{"formula": "KYS2", "sg": "R-3m", "case": "+1% biaxial strain in the (11-20) plane", "expt.": "KYS2 (R-3m): band gap 4.01 eV (doped, band edge in photoluminescence excitation)", "xc": "GAM", "theoretical VBM–CBM gap [eV]": 2.55}
{"formula": "AgCdIrH6", "sg": "F-43m", "case": "on the lattice of NaCdIrH6", "xc": "N12", "remark": "without LO-TO splitting", "highest-frequency Γ mode without LO–TO splitting [cm^-1]": 2066}
{"formula": "InAl4N2P3", "sg": "R3m", "xc": "r²SCAN+rVV10", "volume per atom [Å³/atom]": 17.1}
{"formula": "HfRh2Fe", "sg": "P4/mmm", "xc": "HSE12", "remark": "not the ground state; doubtful: the cell isn't fully relaxed", "theoretical VBM–CBM gap [eV]": 0.00}
{"formula": "RbCN", "sg": "Pmmn", "xc": "DFT-PBEsol", "lowest optical phonon frequency at Γ (imaginary shown as negative) [cm^-1]": 38.24, "average high-frequency dielectric constant": 2.116, "orientationally averaged refractive index in the long-wavelength limit": 1.455}
{"formula": "SnSiGe2", "sg": "R3m", "case": "-1.5% biaxial strain in the (0001) plane", "xc": "DFT-r2SCAN", "volume per atom [Å³/atom]": 24.3}
{"formula": "boron nitride (BN)", "sg": "P63/mmc", "case": "started as NiAs type", "expt.": "BN (hexagonal (h-BN), P63/mmc): formation enthalpy -250.91 kJ/mol, or -1.3003 eV/atom (298 K)", "xc": "RPA@r²SCAN", "E_f [eV per atom]": 0.61}
{"formula": "MgZn4Se4Te", "sg": "Imm2", "xc": "TM", "reciprocal of the direction-averaged inverse hole effective mass [m₀]": 0.663}
{"formula": "Ru2FePd5", "sg": "I4/mmm", "xc": "DFT-PBEsol", "remark": "not the ground state; without LO-TO splitting", "highest-frequency Γ mode without LO–TO splitting [cm^-1]": 226}
{"formula": "Al3B2P3Sb2", "sg": "R3m", "xc": "optB86b-vdW", "remark": "doubtful: it includes the strain energy of another functional's geometry", "E_f [eV per atom]": -0.05}
{"formula": "KAgCaSeS", "sg": "P-1", "xc": "PET-MAD-S 1.6 (machine-learned potential)", "modulus of rigidity (Hill average) [GPa]": 9.18, "VRH Young's modulus [GPa]": 23.48, "isotropic Poisson ratio (VRH)": 0.280, "longitudinal sound velocity vl (polycrystalline) [km/s]": 3.027, "shear sound speed (polycrystalline) [km/s]": 1.675, "ΘD (elastic) [K]": 178.3}
{"formula": "Zr2PbGeS6Se2", "sg": "Cm", "case": "at 6 GPa", "xc": "PET-OMat-S+D3(BJ) (machine-learned potential)", "volume per atom [Å³/atom]": 19.8}
{"formula": "Tl6WO12", "sg": "R-3", "xc": "DFT-PBEsol", "theoretical VBM–CBM gap [eV]": 0.21}
{"formula": "SnGe2O6", "sg": "P-31m", "xc": "DFT (LDA)", "theoretical minimum direct band gap [eV]": 1.203}
{"formula": "InGaAl2P4", "sg": "P-42m", "case": "+0.8% uniaxial strain along [001]", "xc": "DFT-PBEsol", "remark": "without LO-TO splitting", "highest-frequency Γ mode without LO–TO splitting [cm^-1]": 423}
{"formula": "InGa3P3Sb", "sg": "R3m", "case": "+1% biaxial strain in the (0001) plane", "xc": "DFT-HSE06", "theoretical minimum direct band gap [eV]": 0.354, "ΔE vs. the undeformed cell [meV/atom]": 2.295, "mean in-plane normal stress in the tension-positive convention [GPa]": 1.529}
{"formula": "SrAu2SiS3Se", "sg": "P1", "xc": "TASK", "theoretical VBM–CBM gap [eV]": 1.97}
{"formula": "TaCu3", "sg": "Pm-3m", "xc": "WC", "lowest optical phonon frequency at Γ (imaginary shown as negative) [cm^-1]": 107.7}
{"formula": "MgBe3P2N6", "sg": "P1", "xc": "PET-OMAD-S (machine-learned potential)", "bulk modulus K [GPa]": 200}
{"formula": "SnPtTe4", "sg": "P2/m", "xc": "HSE03", "theoretical VBM–CBM gap [eV]": 0.00}
{"formula": "Sr2ScO3Cl", "sg": "P4/nmm", "case": "-1.5% uniaxial strain along [110]", "xc": "r²SCAN+D3(BJ)-ATM", "average high-frequency dielectric constant": 3.575, "orientationally averaged refractive index in the long-wavelength limit": 1.891}
{"formula": "Ga3Al2P3As2", "sg": "Imm2", "xc": "DFT-PBEsol", "remark": "without LO-TO splitting", "highest-frequency Γ mode without LO–TO splitting [cm^-1]": 441}
{"formula": "YMg2SbO6", "sg": "R3", "xc": "DFT-r2SCAN", "volume per atom [Å³/atom]": 11.7}
{"formula": "Al3As2Sb", "sg": "Imm2", "case": "+3% biaxial strain in the (010) plane", "xc": "DFT-r2SCAN", "volume per atom [Å³/atom]": 26.1}
{"formula": "Cr2AlB", "sg": "P63/mmc", "case": "+1.6% uniaxial strain along [11-20], other dimensions held", "xc": "DFT-PBEsol", "lowest optical phonon frequency at Γ (imaginary shown as negative) [cm^-1]": 112.8}
{"formula": "In4As3Sb", "sg": "R3m", "case": "-1.5% biaxial strain in the (0001) plane, other dimensions held", "xc": "PET-OMAD-S (machine-learned potential)", "ΔE vs. the undeformed cell [meV/atom]": 5.153, "mean in-plane normal stress in the tension-positive convention [GPa]": -1.910}
{"formula": "MgZn3CdTe5", "sg": "P1", "xc": "PET-OMat-S (machine-learned potential)", "shear sound speed (polycrystalline) [km/s]": 1.864, "ΘD (elastic) [K]": 195.8}
{"formula": "GeCu", "sg": "P63/mmc", "xc": "DFT-HSE06", "remark": "doubtful: it includes the strain energy of another functional's geometry", "E_f [eV per atom]": 0.13}
{"formula": "Mn2FeSn", "sg": "F-43m", "xc": "DFT-PBEsol", "remark": "doubtful", "volume per atom [Å³/atom]": 13.0}
{"formula": "InB4N3As2", "sg": "R3m", "xc": "DFT-r2SCAN", "E_f [eV per atom]": 0.07}
{"formula": "Mn6Al2GaSi3", "sg": "Immm", "xc": "DFT-PBEsol", "net spin moment [μB per atom]": 0.97}
{"formula": "TaMo2CrN2", "sg": "P4mm", "xc": "SevenNet-l3i5 (machine-learned potential)", "volume per atom [Å³/atom]": 11.8}